First-principles data

lead dioxide (PbO2) (Pnma), +1.5% biaxial strain parallel to (010), zero out-of-plane strain by HSE06 (remark: doubtful) → computed band gap 0.37 eV; vs experiment: unstrained PbO2 (β, P42/mnm): optical gap 1.7 eV
Lu4CGa2 (I4/mmm) by HSE06 → computed band gap 0.00 eV
ordered PbSnS1.5Te0.5 (Pmm2), under uniaxial strain of -3.6% in the [100] direction, other dimensions fixed by BEEF-vdW → computed band gap 0.00 eV
hexagonal delafossite CuYO2, biaxially strained by -2.4% in the (10-10) plane by HSE06 → computed band gap 3.79 eV; vs experiment: unstrained CuYO2 (phase not stated): optical gap 3.5 eV
ordered AgBS0.5Se1.5 (P1), P1 ordering, 50% unlike pairs by HSE06 → computed band gap 2.67 eV
Ni2VSi2 (I4/mmm) by HSE06 → computed band gap 0.00 eV
Ba2InKBr6 (R3) by TASK → computed band gap 5.38 eV
La2BaO4 (Cmcm), ε_[100] = +1.5%, uniaxial by GW (G0W0@r2SCAN) → computed band gap 3.92 eV
C5H4N2O2 (P2_1/m), ε_[010] = -3%, uniaxial by rVV10 → computed band gap 2.69 eV
MnPdSb4 (P2/m), spins up-up-down-down by HSE06 → computed band gap 0.00 eV
ordered Ba2SiN2BrI0.5Cl0.5 (P1) by LDA → computed band gap 2.51 eV
TaVSn2Se8 (P-1) by HSE06 → computed band gap 0.00 eV
NiCoP (P4/nmm) by HSEsol → computed band gap 0.00 eV
Ni2CuAl3 (P3m1), on the lattice of Ni2AgAl3 by HSE03 → computed band gap 0.00 eV
ordered YCo2Si0.5Ge0.5 (Amm2), collinear AFM, moments changing sign from one (010) plane to the next by HSE06 → computed band gap 0.00 eV
CoRbO6Cl (P312) by r²SCAN → computed band gap 0.00 eV
silver tetrachloroaurate (AgAuCl4) (C2/m) by HSE06+D3 → computed band gap 1.95 eV
PtSi2 (Pnnm), on the lattice of PtGe2 by HSE06 → computed band gap 0.00 eV
infinite-layer CuSrO2 by MS-B86bl → computed band gap 0.00 eV; vs experiment: CuSrO2 (Cmcm): band gap 1.42 eV (single crystal, 300 K, polarized absorption)
Al2Cu3W (P6_3/mmc) by HSE12+SOC → computed band gap 0.00 eV
Zn2WZr5 (I4/mmm), biaxially strained by -3% in the (110) plane by HSE06 → computed band gap 0.00 eV
Al3Ga2InAs6 (P3m1), ε_[11-20] = +0.8%, uniaxial by HSE06 → computed band gap 1.33 eV
Ta3Ba4LiO12 (Im-3m) by WC → computed band gap 2.92 eV
LaMg2Sr (Fm-3m) by HSE06 → computed band gap 0.00 eV